Task: estimate the HSE06 result for silver gallate (No. 115).
Answer: calculated minimum vertical gap between the valence and conduction bands 1.72 eV and calculated band gap including spin-orbit coupling 1.63 eV
When AgGaO2 (3-layer polytype, R-3m) is measured, the band gap is 2.5 eV (powder, diffuse reflectance). When AgGaO2 (β, cristobalite structure, Pna21) is measured, the band gap is 2.18 eV.

Q: What does r²SCAN+U+rVV10 give for NaGdTi16Ge14O48 (No. 1)?
A: The incompressibility is 57 GPa.

Q: What does r2SCAN give for β-calcium orthosilicate (No. 14)?
A: The volume is 12.3 A^3/atom.
When it is measured, the volume is 12.32 Å³/atom (diffraction).

Q: What does r²SCAN+U give for Ni9Sc2O12 (C2/m)?
A: The ΔEf is -1.78 eV/atom.

Task: estimate the r2SCAN result for a W3MoGe(001) slab (No. 129).
Answer: vacuum work function 4.54 eV

Q: What does r2SCAN give for Zn7Al22O40 (C2)?
A: The magnetic moment per atom is 0.00 μB per atom.

Q: What does r2SCAN give for YScCu5Be2Al3 (No. 5)?
A: The volume is 14.3 A^3/atom.

Q: What does r2SCAN give for Ca2IrSi3 (No. 191)?
A: The average vacancy-set energy is 1.64 eV.

Q: What does r2SCAN give for Zr15Ni16Sn16Sb (I-43m)?
A: The volume is 19.1 A^3/atom.

Q: What does r2SCAN give for a LaB2C(0001) slab (No. 166)?
A: The surface energy γ is 1.47 J/m2.

Task: estimate the HSE06 result for sodalite-type zinc monoxide.
Answer: calculated VBM–CBM gap 2.68 eV
In experiments on ZnO (P63mc), the band gap is 3.3 eV (298 K).

Q: What does r2SCAN give for Ni8Cu3Ga4Ge4 (No. 38)?
A: The modulus of rigidity (G) is 68 GPa and the Young's modulus is 177 GPa.

Task: estimate the r²SCAN+rVV10 result for CsIn4As3S2 (No. 115).
Answer: incompressibility 44 GPa

Q: What does r2SCAN give for a Lu2GeO5(120) slab (No. 58)?
A: The surface energy γ is 1.11 J/m2.

Q: What does r2SCAN give for CuPt2O3 (No. 66)?
A: The incompressibility is 191 GPa.

Q: What does HSE06 give for RbHgF3 (Pnma)?
A: The calculated minimum vertical gap between the valence and conduction bands is 2.61 eV.

Task: estimate the HSE06 result for europium hafnate (No. 227) (remark: the magnetic order is undecided).
Answer: maximum atomic magnetic moment μ_max 5.90 Bohr magnetons, magnetic polarization J 0.95 T and energy of the lowest non-ferromagnetic order relative to the ferromagnetic state 0.0 meV per magnetic atom

Q: What does r²SCAN+rVV10 give for InSb3O6(PO4)2 (No. 12)?
A: The magnetic moment per atom is 0.00 μB per atom.

Q: What does r2SCAN give for Mg3Co2 (No. 127)?
A: The magnetic moment per atom is 0.60 μB per atom.

Q: What does r²SCAN+rVV10 give for Cs3Al11O18 (P-3m1)?
A: The volume is 12.2 A^3/atom.

Q: What does r2SCAN give for LiLa3Ta2O8F4 (C2/c)?
A: The incompressibility is 109 GPa.

Task: estimate the r²SCAN+rVV10 result for Ba4Te3 (No. 166).
Answer: incompressibility 23 GPa

Q: What does r2SCAN give for BeSiP2 (No. 115)?
A: The calculated minimum vertical gap between the valence and conduction bands is 1.27 eV.

Q: What does r²SCAN+rVV10 give for CsIr4Ge3 (No. 123)?
A: The modulus of rigidity (G) is 36 GPa and the Young's modulus is 91 GPa.